Simulation summary

DFT (PBEsol) predicts that orthorhombic WRuAl2 (Ama2) has a G_VRH of 77.00 GPa, a polycrystalline Young's modulus (Hill) of 204.3 GPa, a Poisson's ratio from the Hill-averaged bulk and shear moduli of 0.327, a polycrystalline P-wave velocity of 5.537 km s⁻¹, a transverse sound velocity vt of the polycrystalline aggregate of 2.811 km s⁻¹ and a θD from the mean sound velocity of 385.2 K. r2SCAN meta-GGA gives tetragonal RbMgH2F (P4/mmm) (+0.75% uniaxial strain parallel to [110]) a volume of 13.7 Å³ per atom. DFT-LDA gives trigonal MnNi3Ga2 (P-3m1) ((0001) in-plane biaxial strain of -0.75%) a total magnetic moment per atom of 0.64 Bohr magnetons per atom. r2SCAN meta-GGA predicts that orthorhombic TaNbTiN3 (Amm2) has a calculated VBM–CBM gap of 0.00 eV. MACE-MPA-0 (machine-learned potential) predicts that CdHg2BeTe4 (I-4) has a wavenumber of the lowest-lying optical phonon at the Brillouin zone centre (negative if imaginary) of 28.50 1/cm. PET-OMAD-S (machine-learned potential) predicts that LaScGa2 (Fm-3m) has a bulk modulus K of 68 GPa. DFT (PBEsol) predicts that MnFe2Co3 (P4/mmm) has a total magnetic moment per atom of 2.26 Bohr magnetons per atom. r2SCAN meta-GGA gives BaSr3Cu4Sb4 (C2/m) a lattice parameter a of 19.78 Å, a b-axis lattice constant of 4.532 Å, a lattice constant c of 7.848 Å, a ρ_calc of 5.871 g/cm³, a ⟨dNN⟩ of 2.886 Å and a lattice parameter β (conventional cell) of 113.4 °. DFT-LDA predicts that orthorhombic SrRuFeGe2 (F222) has a DOS near EF (about ±0.4 eV) of 0.809 states/eV per atom, a spin polarisation near the Fermi level of -47.62 % and a highest spin moment of any atom of 1.819 μB. HSE06 hybrid DFT predicts that tetragonal HfGeP (P4/nmm) has a calculated VBM–CBM gap of 0.00 eV. WC gives cubic cesium platinide (Cs2Pt) (Fm-3m) a calculated minimum direct energy gap of 1.558 eV. TM predicts that tetragonal ordered CuIn0.2Al0.8 (P4/mmm) (remark: doubtful: the cell isn't fully relaxed) has a DOS near EF (about ±0.2 eV) of 0.283 states/eV per atom. HSE06 hybrid DFT predicts that HfZr2Al (P4/mmm) has a volume of 20.7 Å³ per atom. PET-MAD-S 1.6 (machine-learned potential) gives LaSc2InN4 (P4/mmm) a c44 of 105.9 GPa, a Poisson's ratio from the Hill-averaged bulk and shear moduli of 0.249, a polycrystalline P-wave velocity of 6.994 km s⁻¹, a transverse sound velocity vt of the polycrystalline aggregate of 4.041 km s⁻¹ and a θD from the mean sound velocity of 558.1 K. PET-OMAD-S (machine-learned potential) predicts that orthorhombic Ga3AlBSb5 (Imm2) (remark: without LO-TO splitting) has a highest phonon wavenumber at q = 0 (without LO–TO splitting) of 483 1/cm. r2SCAN+SOC gives hexagonal Ba2Zn2SiAl (P-6m2) an E_f of -0.33 eV atom⁻¹. HSE06 hybrid DFT gives tetragonal Ti2Co (I4/mmm) a DOS near EF (about ±0.2 eV) of 0.550 states/eV per atom, a spin polarisation near the Fermi level of 13.96 % and a highest spin moment of any atom of 1.659 μB. r2SCAN meta-GGA gives cubic Ca2LaFeO6 (Fm-3m) (remark: not the ground state) a volume of 13.7 Å³ per atom. r2SCAN meta-GGA gives rhombohedral potassium lanthanum sulfide (KLaS2) (R-3m) (-3% uniaxial strain parallel to [1-100]) a lattice parameter a of 4.204 Å, a lattice constant c of 22.15 Å, a ρ_calc of 3.492 g/cm³, a ⟨dNN⟩ of 2.973 Å, a shortest S–neighbor distance in the first coordination shell of 2.887 Å and a distance from S to its farthest first-shell neighbor of 3.257 Å. Experimentally, unstrained KLaS2 (R-3m) has a = 4.265 Å (X-ray diffraction). DFT (PBEsol) gives SrZn2Cl4F2 (C2/m) (remark: doubtful: the cell and its end members may not have kept one structure) an excess enthalpy over a mechanical mixture of C2/m SrZn2F6 and C2/m SrZn2Cl6 of 49.92 meV per atom. r2SCAN meta-GGA gives monoclinic Ca3NF3 (P21/m) (remark: doubtful) a mh* (harmonic average over directions) of 1.859 mₑ. r2SCAN meta-GGA predicts that cubic Rb2NbMnF6 (Fm-3m) has an E_f of -2.81 eV atom⁻¹. sX-LDA predicts that CuAgZnSiSe4 (I-4) has a calculated VBM–CBM gap of 1.56 eV. MACE-MPA-0 (machine-learned potential) gives Hf4CuZn (P4/mmm) a G_VRH of 55.23 GPa, a polycrystalline Young's modulus (Hill) of 143.2 GPa, a c11 of 187.6 GPa, a c12 of 60.68 GPa, a c13 of 101.9 GPa and a c33 of 147.5 GPa.